DFT results

When the gas-phase reaction ScBr → Sc + Br is calculated with CCSD(T)//PBE0-D3(BJ) (remark: not checked against measurements; a ground state's spin is unsure; the program warned about an electronic state), the bond dissociation enthalpy (BDE) at 298 K is 372.4 kJ/mol.
When the gas-phase dissociative electron attachment e⁻ + WF2Cl4 → WF2Cl3 + Cl⁻ is calculated with ωB97M-V//ωB97X-D3(BJ) (remark: not checked against measurements; far from the other functionals), the thermodynamic threshold energy at 0 K is -1.40 eV.
When the reaction 1/2 F2(g) → F(surface) on initially bare Cu(111), after adsorbing 1.5 F per nm² (0.66 nm² cell) is calculated with RPBE//r²SCAN+rVV10 (remark: r2SCAN+rVV10 missed its lab check), the average reaction energy from zero to this coverage is -2.43 eV.
We ran DFT-r2SCAN on interstitial Al in LuAl3 (space group Pm-3m, #221) (lowest-energy non-dumbbell interstitial found, in an open site) and found that its Ω_rel (supercell size: 108 sites) is 24.3 Å3.
When an individual antimony atom adsorbed on Si(111) whose outermost atoms are each terminated by one hydrogen atom (unreacted adsorbed state) is calculated with rev-vdW-DF2 (remark: the same calculation in r2SCAN+rVV10 missed its lab check; rests on an intact structure that is metastable against reacting with the surface), the atomic binding energy to the surface, referenced to the atom in vacuum (positive if bound) is 0.19 eV.
When one Xe atom in densified amorphous SiO2 (at one cell's bottleneck, in a ring of 8 Si and 8 O atoms, centred 1.76 Å from the nearest atom of the undisturbed glass, closest contact Xe to O 2.69 Å) is calculated with transition-state theory on r²SCAN+rVV10 (remark: not checked against measurements; the glass is a bond-switching model; uncertain by an order of magnitude or more; a real film may be far more permeable), the log₁₀ gas permeability in mol·m/(m²·s·Pa), that cell, dilute limit, 25 °C is -68.2, the log₁₀ gas permeability in mol·m/(m²·s·Pa), that cell, dilute limit, 200 °C is -48.4, the log₁₀ gas permeability in mol·m/(m²·s·Pa), that cell, dilute limit, 400 °C is -38.4 and the log₁₀ gas permeability in mol·m/(m²·s·Pa), that cell, dilute limit, 900 °C is -28.2.
We ran DFT-PBEsol on PtSrGe (space group P213, #198) (at the r2SCAN equilibrium geometry) and found that its G/A (ballistic) across (001) is 0.170 ×10¹⁵ S/m², its G/A (ballistic) across (110) is 0.183 ×10¹⁵ S/m² and its G/A (ballistic) across (111) is 0.189 ×10¹⁵ S/m².
When the gas-phase reaction BCl2(dmp) → BCl2 + dmp (dmp: 3-dimethylaminopropyl) is calculated with r²SCAN-D4//PBE0-D3(BJ) (remark: not checked against measurements), the bond dissociation enthalpy (BDE) at 298 K is 484.1 kJ/mol.
When the aqueous equilibrium C6H6NO2⁺ ⇌ C6H5NO2 + H⁺ (ligand, in any protonation state: picolinate) is calculated with r²SCAN-D4/SMD//B3LYP-D4 with no outer waters and a literature proton hydration energy (remark: the same calculation in ωB97M-V/SMD missed its lab check; the method's mean absolute error on like measurements is 3.4 log units), the acid ionization constant (pK_a) at 25 °C is -0.5.
We ran DFT-HSE06 on wurtzite GaN with B on 4.17% of the cation sites (stress-free, one quasi-random Ga46B2N48 cell) (remark: not checked against measurements) and found that its electromechanical coupling factor kt² is 1.4 %.
When the (11-21) surface of Ni2Al3 (space group P-3m1) (outer planes as cut: Al/Ni/Al/Al at depths of 0.0/0.3/0.7/1.2 Å, axes: 4.0 × 4.0 × 4.9 Å) is calculated with optB88-vdW//rev-vdW-DF2 (remark: not checked against measurements), the surface energy (at mid-range chemical potentials) is 1.9 J/m².
When the band of the antisymmetric C-H stretch of CH2 bonded to two C (mixed with the antisymmetric C-H stretch of CH2 bonded to C and Si; antisymmetric C-H stretch of CH3 bonded to C; one mode per cell) at the reacting site after the step N-H* + Si(nPr)Cl3 → N-Si(nPr)Cl2* + HCl on β-Si3N4(0001) surface terminated with 6.0 NH2 and 6.0 NH per nm² (cell covering 1.5 square nanometres) is calculated with r²SCAN+rVV10 (remark: the product may have lower forms), the bond length averaged over the stretching bonds is 1.095 Å, the k∥ (Cartesian, interatomic, along the bond) is 29.3 eV/Å² and the contribution of the assigned motion to the band is 54 %.
When CH2CHCCH adsorbed on Ru(10-11) is calculated with rev-vdW-DF2, the ΔE_ZPE upon adsorption is -0.03 eV, the net adsorbate charge (Bader partitioning of the electron density) is -0.78 e, the Δφ on adsorption at 0.93 nm² per adsorbate is -0.57 eV and the largest harmonic frequency of the adsorbed species is 3004 cm⁻¹.
We ran r²SCAN + T-matrix and Boltzmann transport on a vacancy on Si's site in zinc-blende GeSi (space group F-43m) (ordered model, charge +2, no free-carrier scattering) (remark: this method missed its lab check on dopants that give free carriers; the change in the bonds probably reaches beyond the atoms calculated; the real, disordered material conducts heat much less well; a lower structure may have been missed; this charge state may not be the stable one; rough, as an atom is too loosely held to be harmonic; sensitive to a small gap between the defect's levels) and found that its critical defect density nc for a 10% loss of lattice thermal conductivity (LTC) at 300 K is 5.2e+17 cm^-3 and its critical defect density nc for a 50% loss of lattice thermal conductivity (LTC) at 300 K is 1e+19 cm^-3.
We ran r²SCAN ΔSCF on r²SCAN+rVV10 geometries on an F atom (bonded to C; one of 2 alike) of intact adsorbed CHF3 on non-crystalline HfO2 carrying 6.7 OH per nm² of surface (adsorbed at a surface density of 0.84 × 10¹⁴ per cm²) (remark: its lab check passed, but had no case like this; one small patch, and a learned potential made the glass) and found that its F 1s core-level binding energy (CLBE, from the surface's pre-adsorption vacuum level, aligned to one measured peak) is 693.36 eV.
We ran DFT-r2SCAN on Hf3Te2 (space group I4/mmm, #139) (remark: without dispersion, so weakly bound layers or chains may lie too far apart) and found that its a is 3.697 Å and its cell length c is 18.788 Å. Measurements on Hf3Te2 (I4/mmm) find a = 3.684, c = 17.901 Å (cell quoted from ICSD entry 75936).